PBE run on β-tungsten diphosphide finished: length of lattice vector a = 3.187 Å, lattice parameter b = 11.22 Å, c-axis length = 5.003 Å, crystal density = 9.129 g/cc, mean nearest-neighbour distance = 2.278 Å, minimum first-shell distance around P = 2.169 Å; vs observed: a = 3.164, c = 4.98 Å (orthorhombic Cmc2_1, powder X-ray diffraction, on the paper's own axes), density = 9.17 g/cm³ (MoP2 type)
PBEsol run on Pb4GeSeTe4 in R3m, -0.8% equibiaxial strain in (0001) finished: length of lattice vector a = 4.384 Å, c-axis length = 55.15 Å, crystal density = 8.091 g/cc, mean nearest-neighbour distance = 3.067 Å, minimum first-shell distance around Se = 2.938 Å, longest Se bond length in the first coordination shell = 3.000 Å